First-principles data

Formula & Space group & System & expt. & Theory & Remark & Result \\
\hline
akimotoite (MgSiO3) & R-3 & +3% (11-20) biaxial strain & unstrained MgSiO3 (enstatite, Pbca): band gap 8.8 eV (300 K, normal-incidence specular reflectance) & B3LYP & - & calculated minimum direct band gap 8.008 eV; median optical transition energy E_med 15.40 eV \\
trigonal GaSCl & P3m1 & - & - & DFT (LDA) & - & calculated minimum direct band gap 2.266 eV \\
monoclinic Cu2SiSe3 & Cc & +2.25% equibiaxial strain in (010), other strain components zero & - & DFT-r2SCAN & - & calculated minimum direct band gap 0.527 eV \\
monoclinic Na2CN2 & C2/m & +1% (001) biaxial strain & - & DFT-r2SCAN & doubtful: the differences between the cells may be largely numerical noise or rounding & calculated minimum direct band gap 4.047 eV \\
rhombohedral ZnGeO3 & R-3 & - & - & N12 & - & calculated minimum direct band gap 1.846 eV \\
cubic SrTiO3 & - & sheared by +3% between the [001] and [110] axes & unstrained SrTiO3 (cubic perovskite, Pm-3m): smallest direct gap 3.75 eV (Γ-Γ) & vdW-DF-C09 & - & calculated minimum direct band gap 2.079 eV \\
tetragonal Li2MgGeS4 & I-4 & - & - & DFT-r2SCAN & - & calculated minimum direct band gap 3.419 eV \\
cubic RbCaH3 & Pm-3m & +2.4% (001) biaxial strain & - & DFT-HSE06 & - & calculated minimum direct band gap 4.469 eV; E_strained − E_unstrained 4.078 meV/atom; average in-plane stress (tensile positive) 1.302 GPa \\
α-PbO2-type SnO2 & - & - & SnO2 (Pbcn): band gap 3.74 eV (film, optical transmission) & DFT-HSE06 & - & calculated minimum direct band gap 3.084 eV; median optical transition energy E_med 10.86 eV \\
orthorhombic K4Cu2AsSb & Amm2 & ε_[100] = -1%, uniaxial & - & revTPSS & - & calculated minimum direct band gap 1.263 eV \\
SrGeF & R-3m & +4.5% shear strain between [1-100] and [11-20] & - & DSH & - & calculated minimum direct band gap 1.137 eV \\
rhombohedral BaZnC2O6 & R-3m & - & - & DFT-PBEsol & - & calculated minimum direct band gap 3.101 eV \\
rhombohedral Na2InBiI6 & R3 & +1% (0001) biaxial strain & - & B3PW91 & - & calculated minimum direct band gap 2.718 eV \\
rhombohedral Cd7Se3Te4 & R3m & sheared by +1.2% between the [1-100] and [0001] axes & - & DFT-HSE06 & - & calculated minimum direct band gap 1.028 eV \\
YSc2Al2N5 & R3m & -3% biaxial strain in the (0001) plane & - & DFT-HSE06 & - & calculated minimum direct band gap 1.823 eV \\
triclinic Na2Sb2TeSe3 & P1 & - & - & B3LYP & - & calculated minimum direct band gap 1.851 eV \\
GaAl2PAs2 & Imm2 & -1% biaxial strain in the (100) plane & - & GW (G₀W₀@PBEsol) & - & calculated minimum direct band gap 2.333 eV \\
chalcopyrite CuGaTe2 & - & ε_[100] = +1.5%, uniaxial & unstrained CuGaTe2 (chalcopyrite, I-42d): band gap 1.23 eV & DFT-r2SCAN & - & calculated minimum direct band gap 0.690 eV \\
ramsdellite TiO2 & Pnma & +1.5% uniaxial strain along [010] & unstrained TiO2 (anatase, I41/amd): smallest direct gap 3.98 eV (experiment quoted from earlier work) & GFN1-xTB (tight binding) & - & calculated minimum direct band gap 2.048 eV \\
Cs2Li2ZrSe4 & C222 & - & - & DFT-HSE06 & - & calculated minimum direct band gap 3.551 eV \\
2H-BaNiO3 & P63/mmc & +2% equibiaxial strain in (0001), other strain components zero & - & DFT-r2SCAN & - & calculated minimum direct band gap 1.716 eV \\
tetragonal Cs3Na2Cl3IBr & I-4m2 & using the Cs3Ag2Cl3IBr cell parameters & - & DFT-HSE06 & - & calculated minimum direct band gap 4.584 eV \\
cubic BeMg3S4 & P-43m & - & - & DFT-HSE06 & - & calculated minimum direct band gap 4.652 eV; hole effective mass (harmonic mean over directions) 0.715 m₀ \\
rhombohedral In3GaAl3As7 & R3m & - & - & DFT-HSE06 & - & calculated minimum direct band gap 1.099 eV \\
CsBi4Te6 & C2/m & +2% biaxial strain in the (100) plane & unstrained CsBi4Te6 (C2/m): band gap 0.1 eV (approximate value) & HSEsol & - & calculated minimum direct band gap 0.809 eV; hole effective mass (harmonic mean over directions) 0.270 m₀ \\
y-Y2Si2O7 & - & - & - & MS2 & - & calculated minimum direct band gap 5.742 eV \\
triclinic C18H10Cl2O2S2 & P-1 & pressure: 3 GPa & C18H10Cl2O2S2 (P-1) at ambient pressure: optical gap 2.08 eV (295 K, optical spectroscopy) & HSE06+D3 & - & calculated minimum direct band gap 1.907 eV \\
KAu2P & I-42d & +1.5% biaxial strain in the (001) plane & - & MGGAC & - & calculated minimum direct band gap 1.296 eV \\
alpha-SrSiO3 & - & -0.5% (010) biaxial strain & - & PBE0 & - & calculated minimum direct band gap 7.225 eV \\
tetragonal YZnSbO & P4/nmm & - & - & DFT-HSE06 & - & calculated minimum direct band gap 1.200 eV \\
trigonal FrKLiAuTe2 & P3m1 & - & - & DFT-HSE06 & - & calculated minimum direct band gap 0.224 eV \\
monoclinic HfZr2S2Te4 & Cm & +1.2% (001) biaxial strain & - & HSE06+D3(BJ) & - & calculated minimum direct band gap 0.579 eV \\